Compound	Space group	measured	Theory	Remark	Result
Ruddlesden-Popper Al2Sm2SrO7	-	-	HSE06	4f levels left out	calculated least direct gap 5.42 eV
β-Li3PO4	-	Li3PO4 (Pnma): optical gap 8.16 eV (single crystal, 293 K, optical absorption edge at K = 100 cm-1)	HSE06	-	calculated least direct gap 8.13 eV
lithium neptunium oxide (LiNpO4)	P21/c, #14	-	HSE06	-	calculated least direct gap 3.24 eV
LiInC2O6	R-3, #148	-	HSE06	-	calculated least direct gap 6.24 eV
potassium cadmium chloride (KCdCl3)	Pnma, #62	-	HSE06	-	calculated least direct gap 5.23 eV
PbAlF7	Imma	-	HSE06	-	calculated least direct gap 5.56 eV
B1 MgO	-	band gap 7.7 eV (approximate)	HSE06	-	calculated least direct gap 6.61 eV
radium barium titanium oxide (Ra2BaTiO5)	P4/mmm, #123	-	r2SCAN	-	calculated least direct gap 2.25 eV
BaAlGeH	P3m1	-	HSE06	-	calculated least direct gap 1.64 eV
ordered ZnTe0.2Se0.8	I-4m2, #119	-	HSE06	-	calculated least direct gap 2.13 eV
CdBrCl	P3m1, #156	-	HSE06	-	calculated least direct gap 4.27 eV
CuN3	Cmcm	CuN3 (I41/a): band gap 4.17 eV	HSE06	-	calculated least direct gap 3.62 eV
ordered Ga0.25Al0.75As	P3m1, #156	Ga0.25Al0.75As (alloy, F-43m): smallest direct gap 2.42 eV (300 K, Schottky barrier photoresponse)	HSE06+D3	-	calculated least direct gap 2.08 eV; density 4.23 g/cm³
NaBH3	P63mc, #186	-	r2SCAN	-	calculated least direct gap 5.36 eV
KAs4O6I	P6/mmm, #191	-	HSE06	-	calculated least direct gap 4.12 eV
CsCu2Cl3	Cmcm	CsCu2Cl3 (Cmcm): optical gap 4.33 eV (film, 90 K, optical absorption)	r2SCAN+rVV10	-	calculated least direct gap 2.05 eV
beryllium telluride (BeTe)	P42/mnm, #136	BeTe (zinc blende, F-43m): smallest direct gap 4.1 eV (300 K, optical reflection); BeTe (zincblende, F-43m): density 5.09 g/cm³ (calculated density)	HSE06	-	calculated least direct gap 2.93 eV; density 4.83 g/cm³
silver copper iodide (AgCuI2)	P-4m2, #115	-	HSE06	-	calculated least direct gap 2.40 eV
rock-salt EuS	-	density 5.75 g/cm³ (cubic, theoretical density)	HSE06	-	calculated least direct gap 1.00 eV; density 5.73 g/cm³
K2ZnSi2O6	C2221	-	LDA	-	calculated least direct gap 4.15 eV
Be4P6N12Te	I-43m, #217	-	HSE06	-	calculated least direct gap 5.02 eV; calculated band gap with spin-orbit coupling 4.76 eV
SnICl	Pnma, #62	-	HSE06	-	calculated least direct gap 3.15 eV
Sn(TeO3)2	P-3	-	HSE06	-	calculated least direct gap 4.16 eV
CsZnScTe3	Cmcm	-	HSE06	-	calculated least direct gap 1.73 eV
Sr2BaSiO5	I4/mcm, #140	-	r2SCAN	-	calculated least direct gap 4.56 eV
β-PbO	-	PbO (P4/nmm): smallest direct gap 2.84 eV (300 K, optical absorption)	optB86b-vdW	-	calculated least direct gap 2.22 eV
Ga4As2Se3	Imm2	-	HSE06	-	calculated least direct gap 1.51 eV
hafnium tin oxide (HfSnO4)	Cmmm, #65	-	HSE06	-	calculated least direct gap 4.11 eV
KSr5TaO8	I4mm	-	r2SCAN	-	calculated least direct gap 2.03 eV
lithium tin selenide (Li4SnSe4)	Pnma, #62	-	HSE06	-	calculated least direct gap 2.68 eV
copper tantalum oxide (CuTaO3)	R-3c, #167	band gap 2.23 eV (powder, diffuse reflectance)	HSE06	-	calculated least direct gap 2.16 eV
BeCN2	P21/c, #14	-	HSE06	-	calculated least direct gap 3.05 eV